Calculated properties

## lithium metasilicate in Cmc2₁, no. 36
GGA-PBEsol results
cell parameter a: 9.376 angstrom
cell length b: 5.379 angstrom
lattice parameter c: 4.668 angstrom
measured: a = 9.394, b = 5.404, c = 4.649 Å (298 K, diffraction, on the paper's own axes)

## Pb₂V₂O₅(SeO₃)₂ in P-1, no. 2
r2SCAN0 results
cell parameter a: 6.849 angstrom
cell length b: 7.161 angstrom
lattice parameter c: 9.829 angstrom
angle between the b and c axes: 96.76 deg
β angle: 93.74 deg
γ: 95.88 deg

## A15 triniobium aluminide in Pm-3n, no. 223
revPBE results
cell parameter a: 5.219 angstrom
measured: a = 5.187 Å (Cr3Si type, as cast)

## B-type samaria
GGA-PBE results
cell parameter a: 14.387 angstrom
cell length b: 3.627 angstrom
lattice parameter c: 8.912 angstrom
β angle: 100.26 deg
measured: a = 14.16, b = 3.621, c = 8.84 Å (powder X-ray diffraction, on the paper's own axes)

## BaZnP2O7 in P-1
revPBE results
cell parameter a: 5.505 angstrom
cell length b: 7.916 angstrom
lattice parameter c: 7.742 angstrom
angle between the b and c axes: 102.64 deg
β angle: 96.23 deg
γ: 93.43 deg

## rhombohedral bismuth(III) selenide in R-3m, no. 166
r2SCAN+D4 results
cell parameter a: 4.148 angstrom
lattice parameter c: 29.557 angstrom
measured: a = 4.133, c = 28.62 Å (paraguanajuatite, synthetic)

## Pb4Ga4GeS12 in P-421c
r2SCANh results
cell parameter a: 12.774 angstrom
lattice parameter c: 6.226 angstrom
measured: a = 12.673, c = 6.128 Å (293 K, diffraction)

## lorandite (TlAsS₂)
r²SCAN results
cell parameter a: 6.205 angstrom
cell length b: 11.490 angstrom
β angle: 104.86 deg

## calcite-type gallium borate
r2SCANh results
cell parameter a: 4.559 angstrom
lattice parameter c: 14.159 angstrom
measured: a = 4.566, c = 14.176 Å (single crystal, 100 K, single-crystal X-ray diffraction)

## FeTe₂O₅Br in P2₁/c, no. 14
r²SCAN results
cell parameter a: 13.525 angstrom
cell length b: 6.624 angstrom
lattice parameter c: 14.435 angstrom
β angle: 108.10 deg

## Cd₄As₂I₃ in Pa-3, no. 205
BLYP results
cell parameter a: 13.696 angstrom
measured: a = 12.993 Å (diffraction)

## Ba₂BiFeS₅ in Pnma, no. 62
B3LYP results
cell parameter a: 12.476 angstrom
cell length b: 9.020 angstrom
lattice parameter c: 9.318 angstrom
measured: a = 12.121, b = 8.913, c = 8.837 Å (293 K, diffraction, on the paper's own axes)

## full-Heusler Ru₂MnSi
BLYP results
cell parameter a: 5.997 angstrom
measured: a = 5.887 Å (L21, 298 K)

## argyrodite-type Ag₈SiS₆ in Pna2₁, no. 33
revTPSS results
remark: it relaxed far from the starting structure
cell parameter a: 15.016 angstrom
cell length b: 7.333 angstrom
lattice parameter c: 10.369 angstrom
measured: a = 15.058, b = 7.436, c = 10.541 Å (298 K, powder XRD, on the paper's own axes)

## L21 Co₂TiSi
GGA-PBE results
cell parameter a: 5.750 angstrom
measured: a = 5.729 Å (powder X-ray diffraction)

## CoSb2O6 in P42/mnm
AM05 results
cell parameter a: 4.674 angstrom
lattice parameter c: 9.377 angstrom
measured: a = 4.649, c = 9.276 Å (powder, neutron diffraction)

## Nowotny–Juza lithium zinc nitride
AM05 results
cell parameter a: 4.856 angstrom
measured: a = 4.877 Å (fluorite type)

## Sr₃Cr₂O₈ in R-3m, no. 166
r2SCAN+rVV10 results
cell parameter a: 5.521 angstrom
lattice parameter c: 20.145 angstrom
measured: a = 5.572, c = 20.172 Å (trigonal R-3m, 300 K, powder XRD)

## Ni₃Sn₄ in C2/m, no. 12
LAK results
cell parameter a: 12.413 angstrom
cell length b: 4.153 angstrom
lattice parameter c: 5.292 angstrom
β angle: 105.14 deg
measured: a = 12.214, b = 4.06, c = 5.219 Å (diffraction, on the paper's own axes)

## Pb₄V₂O₄(Se₂O₅)(SeO₃)₄ in Fdd2, no. 43
vdW-DF3-opt2 results
cell parameter a: 12.304 angstrom
cell length b: 24.753 angstrom
lattice parameter c: 12.948 angstrom
measured: a = 12.215, b = 25.029, c = 13.015 Å (296 K, diffraction, on the paper's own axes)

## barium zinc fluoride in Cmc2₁, no. 36
optB86b-vdW results
cell parameter a: 4.239 angstrom
cell length b: 14.503 angstrom
lattice parameter c: 5.817 angstrom
measured: a = 4.197, b = 14.551, c = 5.842 Å (200 K, diffraction, on the paper's own axes)

## Ni2MnIn in Fm-3m
r2SCANh results
cell parameter a: 6.079 angstrom
measured: a = 6.068 Å

## trinickel tetrasulfide in Fd-3m, no. 227
r2SCANh results
cell parameter a: 9.550 angstrom
measured: a = 9.48 Å

## Rb₂Cu₂TiS₄ in P4₂/mcm, no. 132
revPBE results
cell parameter a: 5.725 angstrom
lattice parameter c: 13.704 angstrom
measured: a = 5.605, c = 13.154 Å (153 K, diffraction)

## La₅Si₃ in I4/mcm, no. 140
RPBE results
cell parameter a: 8.071 angstrom
lattice parameter c: 14.159 angstrom
measured: a = 7.95, c = 14.04 Å (Cr5B3 type)

## Ni2TiSn in Fm-3m
r2SCANh results
cell parameter a: 6.047 angstrom
measured: a = 6.089 Å (AlCu2Mn type, powder)

## lanthanum hexaboride in Pm-3m, no. 221
rev-vdW-DF2 results
cell parameter a: 4.144 angstrom
measured: a = 4.156 Å (cubic hexaboride)

## cadmium telluromolybdate in P-42₁m, no. 113
revPBE+D3 results
remark: D3 may have made this false
cell parameter a: 5.298 angstrom
lattice parameter c: 9.087 angstrom
measured: a = 5.286 Å (tetragonal)

## TaPt3 in P21/m
rVV10 results
cell parameter a: 4.979 angstrom
cell length b: 5.657 angstrom
lattice parameter c: 9.484 angstrom
β angle: 100.61 deg

## CoP3 in Im-3
r2SCAN+D3 results
cell parameter a: 7.651 angstrom
measured: a = 7.707 Å

## Eu₃In₂P₄ in Pnnm, no. 58
r2SCAN+rVV10 results
cell parameter a: 6.549 angstrom
cell length b: 15.943 angstrom
lattice parameter c: 4.272 angstrom
measured: a = 6.699, b = 16.097, c = 4.271 Å (90 K, diffraction, on the paper's own axes)

## GdFeO3 in Pnma
r²SCAN results
cell parameter a: 5.615 angstrom
cell length b: 7.656 angstrom
lattice parameter c: 5.334 angstrom
measured: a = 5.346, b = 5.6, c = 7.662 Å (orthorhombic perovskite, 293 K, Pbnm setting, powder XRD, on the paper's own axes)